DFT results

| compound | space group | functional | remark | result | expt. |
|---|---|---|---|---|---|
| monoclinic CrLaN3 | C2/c | r2SCAN | - | theoretical Eg 1.67 eV | - |
| tetragonal HgK2SnTe4 | I-42m | DD-RSH-CAM with spin-orbit coupling | - | theoretical Eg 1.16 eV | - |
| rhombohedral Br9Cs3Zr2 | R3m | r2SCAN+rVV10 | - | total magnetic moment per atom 0.00 μB/atom | - |
| CsCl-type rubidium bromide | - | HSEsol | - | total magnetic moment per atom 0.00 μB/atom | - |
| cubic F12K3Ni4 | Im-3m | r2SCAN | - | heat of formation -2.50 eV/atom | - |
| Rb2UO4 | I4/mmm | r2SCAN+U | - | heat of formation -2.81 eV/atom | formation enthalpy = -452 kcal/mol (298 K, solution-reaction calorimetry) |
| orthorhombic Cs2HfLi2Te4 | C222 | r2SCAN+rVV10 | - | heat of formation -1.22 eV/atom | - |
| monoclinic Ca2O8Ti3 | C2/m | G0W0 with the Bethe-Salpeter equation (from r2SCAN) | - | lowest G₀W₀-BSE excitation energy at Q = 0 4.19 eV; theoretical exciton binding energy Eb accounted for in the optical band gap 0.88 eV | - |
| GdReO4Cl2 | C2/m | r2SCAN | the magnetic order is undecided | total magnetic moment per atom 0.88 μB/atom | - |
| rhombohedral rubidium hexafluoroantimonate (RbSbF6) | R-3 | HSE06 | - | theoretical smallest direct band-gap energy Eg,dir 7.74 eV; density 3.76 g cm⁻³; E_compound − E_competing phases -271 meV atom⁻¹ | - |
| Sr5Co2Fe2O11 | Aea2 | r2SCAN+U | - | mean atomic volume 13.4 Å³/atom | - |
| trigonal H6NbRb2V | P-3m1 | r2SCAN+rVV10 | - | total magnetic moment per atom 0.00 μB/atom | - |
| Li2Lu2FeO5 | P21/m | r2SCAN+U | - | mean atomic volume 11.2 Å³/atom | - |
| tetragonal MoSi4Ti5 | P4/m | r2SCAN | - | B0 166 GPa | - |
| SrPdTeO6 | P312 | r2SCAN+rVV10 | - | modulus of rigidity 49 GPa; modulus of elasticity 128 GPa | - |
| cubic In3S4Ta | I-43m | PBE | - | theoretical Eg 2.11 eV | - |
| zircon-type scandium orthoarsenate | - | PBE | - | theoretical smallest direct band-gap energy Eg,dir 3.70 eV | - |
| tetragonal Au2CsSc2 | I4/mmm | PBE | - | mean atomic volume 35.1 Å³/atom | - |
| rhombohedral IrTe3 | R-3c | r2SCAN | - | mean atomic volume 25.2 Å³/atom | - |
| tetragonal Cr5GaGe2 | I4/mcm | r2SCAN | - | density 6.72 g cm⁻³; E_compound − E_competing phases -21 meV atom⁻¹; cohesive energy per atom 3.56 eV/atom; density of states at the Fermi level 0.58 per eV per atom | - |
| tetragonal PmZn6 | I4/mmm | r2SCAN | - | density 7.73 g cm⁻³; density of states at the Fermi level 0.326 per eV per atom | - |
| YFe4Sb2 | P42/mnm | r2SCAN | - | density 7.45 g cm⁻³; cohesive energy per atom 4.17 eV/atom; density of states at the Fermi level 0.543 per eV per atom | - |
| trigonal BaMgS6Zr2 | P-31m | r2SCAN+rVV10 | - | density 3.36 g cm⁻³; E_compound − E_competing phases 43 meV atom⁻¹; cohesive energy per atom 5.36 eV/atom | - |
| orthorhombic BCuS2 | Pna2_1 | HSE06 | - | theoretical Eg 3.30 eV | BCuS2 (I-42d): optical gap = 3.61 eV (at an unstated temperature, by diffuse reflectance, on a powder) |